Calculated properties

Compound  Symmetry  Theory  Worst-case Pourbaix instability ΔG_pbx normalised per cobalt atom (pH = 0, E = −0.2 to 0.2 V) [eV]
CoP2  Pa-3  derived from a Pourbaix diagram (r2SCAN, with tabulated energies of ions and oxides)  7.17